Computed values

lanthanum gold antimonide LaAu4Sb (F-43m) | PET-OMat-S (machine-learned potential) | heat of formation: -0.48 eV atom⁻¹
intermetallic CaScAu2Pb2 (P-3m1) | DFT-HSE06 | N(E) within ~0.2 eV of EF: 0.463 states/eV per atom
cesium copper telluride CsCuTe (P-6m2) | DFT-PBEsol | Debye temperature ΘD from the average sound velocity: 189.4 K
Bi2GaO4F (C2/m) | DFT-PBEsol | transverse acoustic velocity vT in polycrystalline form: 2.071 km/s | Debye temperature ΘD from the average sound velocity: 294.6 K
In6NP5 (Pmm2) | DFT-PBEsol (remark: without LO-TO splitting) | highest Γ-point phonon frequency: 490 1/cm
ordered Cd0.4Zn0.6Se0.6Te0.4 (R3m), -1% biaxial strain parallel to (11-20) | WC (remark: doubtful: the gap is so narrow that the bands may be crossed or inverted) | theoretical bandgap: 0.06 eV
SrAgSb (P63/mmc) | DFT-PBEsol | atomic volume: 27.4 Å^3/atom; vs lab value: volume 27.93 Å³/atom (diffraction)
ordered In0.2Al0.8P (R3m), +0.5% biaxial strain parallel to (0001) | r2SCAN+D4 | theoretical lowest direct band-gap energy E_dir: 2.431 eV